1. Gd8CoAl3 in P63mc: PBE+U net magnetization 4.84 Bohr magnetons per atom
2. NbAl2SrO6 in I-42m: PBEsol formation enthalpy -2.71 eV/atom
3. TaNb2N3 in P21/m, +2% uniaxial strain along [001], other dimensions held: PBE density of electronic states g(E) within roughly 0.4 eV on either side of the Fermi level 0.429 states/eV per atom
4. Heusler Pd2MnSb in Fm-3m: rSCAN net magnetization 1.12 Bohr magnetons per atom; vs experiment: saturation moment per atom = 1.1 μB (L2_1 Heusler)
5. NbTaNa2O6 in R3, -0.5% uniaxial strain along [0001]: PBE V/N 12.2 Å^3/atom
6. CSi3 in P3m1: LDA second-order elastic constant C13 87.60 GPa, second-order elastic constant C33 330.6 GPa, second-order elastic constant C44 71.29 GPa, ν_H 0.269, H_V (empirical estimate) 9.529 GPa, longitudinal wave velocity of the polycrystalline aggregate 8.409 km/s
7. InNaGeS4 in P63: PBE a 6.429 angstrom, cell parameter along the c axis 11.93 angstrom, crystallographic density D_x 2.633 g/cm³, nearest-neighbor distance averaged over all atoms 2.372 angstrom, shortest S–X distance (X in the first shell) 2.201 angstrom, distance from S to its farthest first-shell neighbor 2.471 angstrom
8. CdI2-type magnesium dichloride, +0.5% biaxial strain in the (0001) plane: PBEsol+D3(BJ) V/N 20.8 Å^3/atom; vs experiment: unstrained MgCl2 (P-3m1): volume = 22.68 Å³/atom (diffraction)